Calculated properties

At the HSE12+SOC level, the point defect S(O) (next to 1 Ge and 2 Ti) in ordered Hf0.5Ti0.5GeO4 in Pmmm (6.25% S doping) shows a theoretical widest gap near the Fermi level of 2.451 eV and a theoretical gap between filled and empty levels of 2.451 eV.

According to DD-PBE0, GdBi2O4Cl in P4/mmm has a theoretical widest gap near the Fermi level of 2.446 eV, a theoretical gap between filled and empty levels of 2.446 eV and a largest spin moment on one atom of 6.824 μB. As measured, it has a band gap of 2.34 eV (powder, diffuse reflectance).

At the HSE06 level, Ba3Mg2Cu2Sb4 in P-3m1 shows a theoretical widest gap near the Fermi level of 0.768 eV and a theoretical gap between filled and empty levels of 0.768 eV.

According to HSE06, rhombohedral Al4C3 has a theoretical widest gap near the Fermi level of 2.157 eV and a theoretical gap between filled and empty levels of 2.157 eV. Measurements on it find a band gap of 2.3 eV (single crystal, optical absorption).

According to revPBE0, the neutral point defect B(i) in GaB2P2Sb in P3m1 (supercell of 24 atoms) (remark: doubtful: a missing or small moment may come from starting with too little spin, or none) has a theoretical widest gap near the Fermi level of 0.406 eV, a theoretical gap between filled and empty levels of 0.000 eV, a net spin moment of the cell of 0.000 μB and a largest spin moment on one atom of 0.000 μB.

At the LDA+U level, ilmenite-type CuVO3 in R-3 shows a theoretical widest gap near the Fermi level of 0.965 eV and a theoretical gap between filled and empty levels of 0.965 eV.

According to PBEsol, the point defect Co(Li) (site 3 of 3) in beta-Li3TaO4 (1 out of 12) has a theoretical widest gap near the Fermi level of 1.515 eV and a theoretical gap between filled and empty levels of 1.515 eV. Experiment gives undoped Li3TaO4 (C2/c) a smallest direct gap of 4.85 eV (diffuse reflectance).

At the rVV10 level, the point defect S(Se) (site 3 of 5) in ordered Hf0.4Zr0.6Se2 in P-1 (1 out of 20) shows a theoretical widest gap near the Fermi level of 0.323 eV and a theoretical gap between filled and empty levels of 0.323 eV.

According to DSH, the point defect S(Se) in ordered Cd0.5Hg0.5C2N2Se2 in P1 (1 out of 8) has a theoretical widest gap near the Fermi level of 4.536 eV and a theoretical gap between filled and empty levels of 4.536 eV.

According to HSE06, Pb7SSe4Te2 in C2/m has a theoretical widest gap near the Fermi level of 0.899 eV and a theoretical gap between filled and empty levels of 0.899 eV.

According to SCAN, ordered Mg0.4Zn0.6S0.8Se0.2 in Cm has a theoretical widest gap near the Fermi level of 2.686 eV and a theoretical gap between filled and empty levels of 2.686 eV.

At the BLYP level, Mg2SiO4 in P-3m1 shows a theoretical widest gap near the Fermi level of 5.025 eV and a theoretical gap between filled and empty levels of 5.025 eV. As measured, Mg2SiO4 (forsterite, Pnma) has a band gap of 8.7 eV (300 K, normal-incidence specular reflectance).